[r2SCAN+rVV10] orthorhombic Ni2RaSi2 (Cmcm): volume per atom = 20 Å³ per atom
[r2SCAN meta-GGA] tetragonal PPd5Tl (P4/mmm): density = 11.48 g/cm^3, energy above the lowest-energy combination of other phases = -39 meV/atom, cohesion energy = 4.16 eV atom⁻¹, DOS at EF = 0.15 per eV per atom
[r2SCAN meta-GGA] tetragonal NiRaSi (P4/nmm): density = 6.04 g/cm^3, energy above the lowest-energy combination of other phases = 21 meV/atom, cohesion energy = 4.01 eV atom⁻¹, DOS at EF = 0.52 per eV per atom
[B3LYP-D3(BJ)] CH3SH···NH(CH3)2 complex: increase in donor bond length Δr = 1.40 pm
[evGW0] orthorhombic CdCl4Li2 (Cmmm): theoretical VBM–CBM gap = 7.0 eV
[r2SCAN meta-GGA] tetragonal BaMg2Si2 (I4/mmm): formation energy per atom = -0.4 eV atom⁻¹
[r2SCAN meta-GGA] L12 ZrAl3 (Pm-3m): formation energy per atom = -0.5 eV atom⁻¹; vs expt.: ZrAl3 (I4/mmm): formation enthalpy -206 kJ/mol (at 298 K, by solution calorimetry)
[r2SCAN+rVV10] orthorhombic Au2Ga2InSn (Fmm2): volume per atom = 20 Å³ per atom
[r2SCAN meta-GGA] orthorhombic Na2Se2Sn (Pnma): density = 3.87 g/cm^3, energy above the lowest-energy combination of other phases = 41 meV/atom, cohesion energy = 3.04 eV atom⁻¹
[VASP (PBEsol)] GaAs:Mg (N_Mg = 10^18.5 cm⁻³, T_growth = 875 °C, anion share = 0.5): common logarithm of the number of holes per cubic centimeter = 18.50, log10 of the solubility limit in cm⁻³ = 19.74, chemical potential excess over saturation = -0.456 eV
[r2SCAN+rVV10] monoclinic Cs2CuNbTe4 (C2): net magnetic moment μ = 0.0 μ_B/atom
[r2SCAN+rVV10] AsClF4 (Imm2): electron density-of-states effective mass = 1.07 m0, m*e along the lightest axis = 0.79 m0, m*e along the heaviest axis = 1.46 m0, vertical energy gap from the conduction band edge to the next band up = 4.17 eV, hole DOS mass = 27.36 m0, lowest hole effective mass in any crystal direction = 17.61 m0
[r2SCAN meta-GGA] Pa2As3Se (P4/nmm): net magnetic moment μ = 0.0 μ_B/atom
[our DFT code (PBE-D3)] Mg2(acetylenedicarboxylate)(bicyclopentanedicarboxylate)(pyrazine): NF3 binding energy (BE) = 16.2 kJ mol⁻¹, CHF3 binding energy (BE) = 31.9 kJ mol⁻¹, density = 0.703 g/cm^3, PLD = 4.3 Å
[r2SCAN+rVV10] hexagonal AuBiRa (P6_3/mmc), (10-14) face: specific surface energy = 0.6 J m-2
[r2SCAN meta-GGA] orthorhombic NiSnY (Pnma): net magnetic moment μ = 0.0 μ_B/atom